## B₂PN, atomically thin sheet
DFT (PBEsol) results
calculated minimum vertical band gap: 1.728 eV

## ordered PbS₀.₅Se₀.₅ (Pmm2)
DFT (PBE) results
lowest optical phonon frequency at Γ (imaginary shown as negative): -34.92 cm^-1

## PbGeF₈ (C2/m)
PET-MAD-S 1.6+D3(BJ) (machine-learned potential) results
Hill shear modulus: 36.34 GPa
Hill-averaged Young's modulus: 86.31 GPa
ν_VRH: 0.188

## CuAu-ordered GaSb₀.₅As₀.₅, +1.6% biaxial strain in the (100) plane
PET-OMat-S (machine-learned potential) results
remark: without LO-TO splitting
ω_max(Γ): 226 cm^-1

## TiHfPb₂O₆ (P4/mmm)
SCAN results
calculated electronic band gap: 2.05 eV

## anatase TiO2 (I41/amd), +3% biaxial strain in the (001) plane
DFT (r2SCAN) results
calculated minimum vertical band gap: 2.708 eV
observed: unstrained TiO2 (anatase, I41/amd): smallest direct gap 3.98 eV (experiment quoted from earlier work)

## Ta₄CN₂ (I4/mmm)
vdW-DF-cx results
remark: doubtful: it includes the strain energy of another functional's geometry
ΔHf: -1.08 eV per atom

## SnPbSSe (P4/mmm), +2% uniaxial strain along [110], other dimensions held
DFT (LDA) results
average nearest-neighbor distance: 2.939 Å
d_min(Pb–first shell): 2.939 Å
longest Pb bond length in the first coordination shell: 2.998 Å

## Pd₂RuCo₂Si₅ (P4mm)
TPSS results
calculated electronic band gap: 0.00 eV

## W₂Ta₂CN₃ (Imm2), -1.2% uniaxial strain along [100]
SCAN results
electronic density of states near the Fermi level (within about 0.2 eV): 0.252 states/eV per atom

## HfZrSr₂O₆ (Amm2)
HSE06@PBE results
calculated electronic band gap: 5.46 eV

## Mo₂SSeTe₂ (Cm)
DFT (LDA) results
remark: doubtful: it includes the strain energy of another functional's geometry
ΔHf: -0.51 eV per atom

## ordered W₀.₂₅Mo₀.₇₅ (C2/m), -0.5% biaxial strain in the (010) plane
EAM (force field) results
volume: 15.7 Å3/atom

## W3Cu2Al4 (C222)
DFT (PBE) results
calculated electronic band gap: 0.00 eV

## PbZnO₂ (P4mm), -2% uniaxial strain along [100]
optB88-vdW results
volume: 16.2 Å3/atom

## ScBCO, atomically thin sheet
DFT (PBEsol) results
remark: doubtful
conduction band minimum below the vacuum level: 4.29 eV

## BaH₂ (Fm3̄m)
HSE06@PBE results
calculated electronic band gap: 2.16 eV

## α-AuO₂F₆, at 3 GPa
vdW-DF-C09 results
remark: doubtful: the average over energy may be far from the value at the Fermi level itself, and can even change the other way
electronic density of states near the Fermi level (within about 0.2 eV): 0.826 states/eV per atom

## TaScBa₂O₆ (P4/mmm)
DFT (LDA) results
a: 4.063 Å
cell length c: 8.230 Å
density: 7.291 g/cm³
average nearest-neighbor distance: 2.153 Å

## zinc-blende GaP (F-43m), +3% shear strain between [110] and [001]
PET-MAD-S 1.6 (machine-learned potential) results
remark: without LO-TO splitting
ω_max(Γ): 357 cm^-1
observed: unstrained GaP (zinc blende, F-43m): highest zone-centre phonon 367 cm⁻¹ (Raman spectroscopy)

## MoW₂TiSi₈ (Cmmm)
SCAN results
electronic density of states near the Fermi level (within about 0.4 eV): 0.244 states/eV per atom

## In₆TeSSe₄ (Cm)
PBE+D3(BJ) results
d_min(S–first shell): 2.585 Å
longest S bond length in the first coordination shell: 2.630 Å

## Al₂NiTa (I4/mmm)
PET-OMat-S (machine-learned potential) results
remark: without LO-TO splitting
ω_max(Γ): 314 cm^-1

## ordered WS₀.₅Se₁.₅ (P3m1), -1.5% uniaxial strain along [1-100]
GW (G0W0@PBE) results
calculated electronic band gap: 1.25 eV